Compound; Space group; Case; Theory; Remark; Computed band gap [eV]; observed
Al3PAs2; P3m1; -; GW (G₀W₀@PBE); -; 2.00; -
TiGeSi2O8; Immm; -; DFT (PBEsol); -; 1.62; -
Pb₂TeS; #166; -; DFT (PBE); -; 0.49; -
cobalt monosilicide; #123; -; SCAN; -; 0.00; -
ZnCd₂Mg₃Se₆; #1; ordered P1 structure with 50% unlike-atom pairs; HSE06@PBE; -; 2.47; -
Ga₃PAsSb; #44; -; PBEsol0; -; 1.74; -
lead tungstate; #141; -; DFT (LDA); -; 3.63; PbWO4 (I41/a): optical gap 4.3 eV (exciton peak from polarized reflectivity)
MgNaAs; #129; -1.5% strain along [100], no Poisson relaxation; DFT (r2SCAN); -; 1.69; -
SnSi₂Ge₃; #9; -; r²SCAN+rVV10; -; 0.60; -
NbZrPb₂O₆; #99; (001) plane strained biaxially by -1.2%; DFT (PBE); -; 0.00; -
BiSb₃Se₆; -; free-standing 2D crystal; DFT (PBEsol); -; 0.51; -
sodium carbide; #142; (001) plane strained biaxially by +0.75%; RPBE; -; 3.58; -
magnesium germanium nitride; #156; (0001) plane strained biaxially by +1%; mBJ; -; 1.06; MgGeN2 (Pna21): band gap 4.28 eV (film, optical transmittance)
juangodoyite (CuNa₂C₂O₆); -; -; DFT (PBE); doubtful; 0.72; -
Li2Ta4O11; R-3c; -; hybrid DFT (HSE06); -; 4.94; -
Ga₂In₂Se₃Te; #156; shear strain of +1.2% between the [112̄0] and [0001] directions; hybrid DFT (HSE06); -; 0.60; -
Mn₅S₈; #12; -; DFT (PBE); -; 0.00; -
calcium hafnate; #221; same cell size and shape as CaTiO₃; HSEsol; -; 5.44; -
PbTiSrBaO₆; #25; (001) plane strained biaxially by +0.8%; DFT (r2SCAN); -; 1.62; -
beta-SnS; Cmcm; +1.6% uniaxial strain along [001], other dimensions held; PBE0@PBE; doubtful; 1.47; unstrained SnS (Pnma): band gap 1.08 eV (300 K, optical absorption)
AlBNAs; #187; (0001) plane strained biaxially by +1%; DFT (LDA); -; 0.57; -
TiSrO₂Se; #25; external pressure of 2.5 GPa; DFT (PBEsol); -; 1.11; -
HfSiC2; P63mc; -; DFT (PBE); -; 1.07; -
AlB₂N₃; #38; -; PBE+D3(BJ); -; 2.26; -